DFT results

## Ce₂BiO₂ (cerium bismuth oxide) (I4/mmm), (100) biaxial strain, ε = -3%
DFT-PBEsol results
c: 12.39 Å
density: 8.921 g/cm3
average distance from each atom to its closest neighbor: 2.496 Å
shortest O nearest-neighbour distance: 2.271 Å
longest O bond length in the first coordination shell: 2.334 Å
lattice strain Δd/d_0 of the (100) planes: 2.266 %
measured: unstrained Ce2BiO2 (I4/mmm): c = 13.74 Å (powder)

## GaAlN₂ (gallium aluminum nitride) (P3m1), (101̄0) biaxial strain, ε = +1%
DFT-PBEsol results
c: 15.43 Å
density: 4.678 g/cm3
average distance from each atom to its closest neighbor: 1.920 Å
shortest N nearest-neighbour distance: 1.910 Å
longest N bond length in the first coordination shell: 1.977 Å
lattice strain Δd/d_0 of the (101̄0) planes: -0.626 %

## AlInPSb (P3m1), (101̄0) biaxial strain, ε = +2%
DFT-PBE results
c: 7.278 Å
density: 4.266 g/cm3
average distance from each atom to its closest neighbor: 2.596 Å
shortest P nearest-neighbour distance: 2.520 Å
longest P bond length in the first coordination shell: 2.616 Å
lattice strain Δd/d_0 of the (101̄0) planes: -1.437 %

## tetragonal CoLa₂O₄ (I4/mmm), uniaxial strain ∥ [100]: +1%
DFT-PBE results
c: 12.81 Å
density: 7.027 g/cm3
average distance from each atom to its closest neighbor: 2.149 Å
shortest O nearest-neighbour distance: 1.908 Å
longest O bond length in the first coordination shell: 2.331 Å

## intermetallic NiCuAl₂ (P4/mmm), (100) biaxial strain, ε = -1%
DFT-PBEsol results
c: 5.828 Å
density: 6.000 g/cm3
average distance from each atom to its closest neighbor: 2.494 Å
shortest Cu nearest-neighbour distance: 2.549 Å
longest Cu bond length in the first coordination shell: 2.930 Å
lattice strain Δd/d_0 of the (100) planes: 1.568 %

## Ba₂TiSnO₆ (barium titanium tin oxide) (P4/mmm), (100) biaxial strain, ε = -2.4%
DFT-PBE results
c: 7.975 Å
density: 6.679 g/cm3
average distance from each atom to its closest neighbor: 2.152 Å
shortest Ti nearest-neighbour distance: 1.920 Å
longest Ti bond length in the first coordination shell: 2.090 Å
lattice strain Δd/d_0 of the (100) planes: 1.785 %

## beta-quartz O₂Si, (101̄0) biaxial strain, ε = +1%
DFT-r2SCAN results
c: 5.600 Å
density: 2.410 g/cm3
average distance from each atom to its closest neighbor: 1.612 Å
shortest Si nearest-neighbour distance: 1.611 Å
longest Si bond length in the first coordination shell: 1.615 Å
lattice strain Δd/d_0 of the (101̄0) planes: -1.037 %
measured: unstrained O2Si (β-quartz, P6222): density 2.533 g/cm³; unstrained O2Si (β-quartz, P6422): a = 5, c = 5.46 Å

## wurtzite AlN, (101̄0) biaxial strain, ε = +0.8%
DFT (LDA) results
c: 4.972 Å
density: 3.318 g/cm3
average distance from each atom to its closest neighbor: 1.876 Å
shortest Al nearest-neighbour distance: 1.876 Å
longest Al bond length in the first coordination shell: 1.893 Å
lattice strain Δd/d_0 of the (101̄0) planes: -0.496 %
measured: unstrained AlN (P63mc): density 3.3 g/cm³ (ceramic, AlN > 97%); unstrained AlN (hcp, P63mc): a = 3.11, c = 4.975 Å

## Sr₂TiRuO₆ (strontium titanium ruthenium oxide) (P4/mmm), (100) biaxial strain, ε = -2.4%
DFT-r2SCAN results
c: 7.679 Å
density: 5.970 g/cm3
average distance from each atom to its closest neighbor: 2.078 Å
shortest Ru nearest-neighbour distance: 1.914 Å
longest Ru bond length in the first coordination shell: 1.988 Å
lattice strain Δd/d_0 of the (100) planes: 1.369 %

## Hf2NbTiO8 (P-42m), -1.5% biaxial strain in the (001) plane
DFT-PBEsol results
remark: doubtful: the cells may be in different spin or electronic states, so their differences needn't come from the stated change
c: 4.990 Å
density: 8.472 g/cm3
average distance from each atom to its closest neighbor: 1.954 Å
shortest Ti nearest-neighbour distance: 1.865 Å
longest Ti bond length in the first coordination shell: 1.865 Å
lattice strain Δd/d_0 of the (001) planes: 0.575 %

## AlN₃Ti₄ MAX phase, uniaxial strain ∥ [112̄0]: -1.2%
DFT-PBE results
c: 23.54 Å
density: 4.777 g/cm3
average distance from each atom to its closest neighbor: 2.179 Å
shortest Al nearest-neighbour distance: 2.834 Å
longest Al bond length in the first coordination shell: 2.991 Å
mean lateral strain ε_lat: 0.276 %
measured: unstrained AlN3Ti4 (P63/mmc): a = 2.991, c = 23.396 Å (diffraction), density 4.76 g/cm³ (theoretical density from lattice parameters)

## Mg2SnSiO6 (R3), +2.25% biaxial strain in the (10-10) plane
DFT-PBE results
c: 14.09 Å
density: 4.555 g/cm3
average distance from each atom to its closest neighbor: 1.906 Å
shortest Mg nearest-neighbour distance: 2.026 Å
longest Mg bond length in the first coordination shell: 2.364 Å
lattice strain Δd/d_0 of the (101̄0) planes: -1.264 %

## Ba₂Cl₂Cu₃O₄ (I4/mmm)
DFT (LDA) results
remark: doubtful
c: 13.61 Å
measured: a = 5.514, c = 13.824 Å (polycrystal, 298 K, XRD Rietveld refinement)

## GeZnSSe (P-6m2)
rev-vdW-DF2 results
remark: doubtful
c: 16.23 Å

## CuSSeZn (P3m1), (101̄0) biaxial strain, ε = -1%
DFT-PBE results
c: 6.470 Å
density: 4.888 g/cm3
average distance from each atom to its closest neighbor: 2.324 Å
shortest S nearest-neighbour distance: 2.289 Å
longest S bond length in the first coordination shell: 2.341 Å
lattice strain Δd/d_0 of the (101̄0) planes: 1.105 %

## Mg₂CdZn₂O₅ (magnesium cadmium zinc oxide) (R3m), (101̄0) biaxial strain, ε = +2.25%
DFT-PBE results
c: 42.25 Å
density: 4.596 g/cm3
average distance from each atom to its closest neighbor: 2.028 Å
shortest Cd nearest-neighbour distance: 2.188 Å
longest Cd bond length in the first coordination shell: 2.265 Å
lattice strain Δd/d_0 of the (101̄0) planes: -2.288 %

## phenacite-type Ge₃N₄, uniaxial strain ∥ [11̄00]: +2.25%
DFT-PBEsol results
c: 3.077 Å
density: 5.201 g/cm3
average distance from each atom to its closest neighbor: 1.841 Å
shortest Ge nearest-neighbour distance: 1.839 Å
longest Ge bond length in the first coordination shell: 1.864 Å
mean lateral strain ε_lat: -0.670 %
measured: unstrained Ge3N4 (phase not stated): density 5.25 g/cm³ (300 K); unstrained Ge3N4 (β, P63/m): a = 8.028, c = 3.077 Å

## Pb₂ZrTiO₆ (lead zirconium titanium oxide) (Amm2), (001) biaxial strain, ε = -2.25%
DFT-PBE results
remark: doubtful
c: 9.707 Å

## La₂CoAlO₆ (lanthanum cobalt aluminum oxide) (P4/mmm), (100) biaxial strain, ε = +1%
DFT-PBE results
c: 3.861 Å
density: 6.766 g/cm3
average distance from each atom to its closest neighbor: 2.066 Å
shortest Al nearest-neighbour distance: 1.903 Å
longest Al bond length in the first coordination shell: 1.931 Å
lattice strain Δd/d_0 of the (100) planes: -0.629 %

## CuInSe₂ (copper indium selenide) (R3m), (101̄0) biaxial strain, ε = -0.75%
DFT-PBE results
c: 20.25 Å
density: 5.535 g/cm3
average distance from each atom to its closest neighbor: 2.494 Å
shortest Cu nearest-neighbour distance: 2.431 Å
longest Cu bond length in the first coordination shell: 2.551 Å
lattice strain Δd/d_0 of the (101̄0) planes: 0.673 %
measured: unstrained CuInSe2 (chalcopyrite, I-42d): density 5.77 g/cm³

## intermetallic CrAu₄ (I4/m), uniaxial strain ∥ [100]: -1%
DFT-PBE results
c: 4.109 Å
density: 16.06 g/cm3
average distance from each atom to its closest neighbor: 2.876 Å
shortest Cr nearest-neighbour distance: 2.887 Å
longest Cr bond length in the first coordination shell: 2.909 Å
mean lateral strain ε_lat: 0.425 %

## B₃InN₂P₂ (P6̄m2)
rev-vdW-DF2 results
remark: doubtful
c: 13.44 Å

## intermetallic Zr₁₀AlPb₆Sn (P3̄1m), uniaxial strain ∥ [112̄0]: +1.5%
DFT-r2SCAN results
c: 5.964 Å
density: 9.289 g/cm3
average distance from each atom to its closest neighbor: 2.932 Å
shortest Pb nearest-neighbour distance: 3.031 Å
longest Pb bond length in the first coordination shell: 3.804 Å
mean lateral strain ε_lat: -0.352 %

## α-quartz BeF₂ (P3₁21)
DFT-PBEsol results
c: 5.227 Å
density: 2.266 g/cm3
average distance from each atom to its closest neighbor: 1.553 Å
measured: a = 4.75, c = 5.188 Å (quartz type); BeF2 (amorphous, glass): density 1.982 g/cm³

## MnFe₂Si (manganese iron silicide) (R3̄m), (112̄0) biaxial strain, ε = +0.75%
DFT-PBE results
remark: doubtful
c: 9.770 Å
density: 7.330 g/cm3
average distance from each atom to its closest neighbor: 2.409 Å
shortest Mn nearest-neighbour distance: 2.415 Å
longest Mn bond length in the first coordination shell: 2.444 Å
lattice strain Δd/d_0 of the (112̄0) planes: -0.488 %

## InVO₄ (indium vanadium oxide) (I4₁/a), uniaxial strain ∥ [110]: +0.75%
DFT-PBEsol results
c: 10.87 Å
density: 5.817 g/cm3
average distance from each atom to its closest neighbor: 1.816 Å
shortest V nearest-neighbour distance: 1.729 Å
longest V bond length in the first coordination shell: 1.738 Å
mean lateral strain ε_lat: -0.331 %
measured: unstrained InVO4 (phase not stated): density 4.61 g/cm³ (crystalline phase)

## SrPbCl₄ (strontium lead chloride) (R3̄m), uniaxial strain ∥ [112̄0]: +4.5%
DFT-PBE results
c: 23.90 Å
density: 4.083 g/cm3
average distance from each atom to its closest neighbor: 3.010 Å
shortest Cl nearest-neighbour distance: 3.007 Å
longest Cl bond length in the first coordination shell: 3.126 Å
mean lateral strain ε_lat: -1.549 %

## NiAs-type CrSb (P63/mmc), +3.6% biaxial strain in the (10-10) plane
DFT-PBEsol results
c: 5.936 Å
density: 7.174 g/cm3
average distance from each atom to its closest neighbor: 2.708 Å
shortest Cr nearest-neighbour distance: 2.708 Å
longest Cr bond length in the first coordination shell: 2.968 Å
lattice strain Δd/d_0 of the (101̄0) planes: -2.996 %
measured: unstrained CrSb (NiAs type, P63/mmc): a = 4.11, c = 5.46 Å; unstrained CrSb (P63/mmc): density 7.11 g/cm³

## Pt3Cd3Sn2 (Pm)
DFT-PBEsol results
remark: doubtful
c: 6.221 Å
longest Pt bond length in the first coordination shell: 3.452 Å

## TaWS₄ (tantalum tungsten sulfide) (P6̄m2), uniaxial strain ∥ [112̄0]: +1.6%
PBE+D3(BJ) results
c: 12.01 Å
density: 7.470 g/cm3
average distance from each atom to its closest neighbor: 2.432 Å
shortest W nearest-neighbour distance: 2.417 Å
longest W bond length in the first coordination shell: 2.431 Å
mean lateral strain ε_lat: -0.295 %

## HfGeO4 (I41/a), +0.75% uniaxial strain along [110]
DFT-PBE results
c: 10.62 Å
density: 8.173 g/cm3
average distance from each atom to its closest neighbor: 1.854 Å
shortest Hf nearest-neighbour distance: 2.139 Å
longest Hf bond length in the first coordination shell: 2.282 Å
mean lateral strain ε_lat: -0.249 %
measured: unstrained HfGeO4 (scheelite, I41/a): c = 10.5 Å (X-ray diffraction)

## CrMoO₆ (chromium molybdenum oxide) (P4mm)
DFT-PBEsol results
remark: doubtful
c: 4.194 Å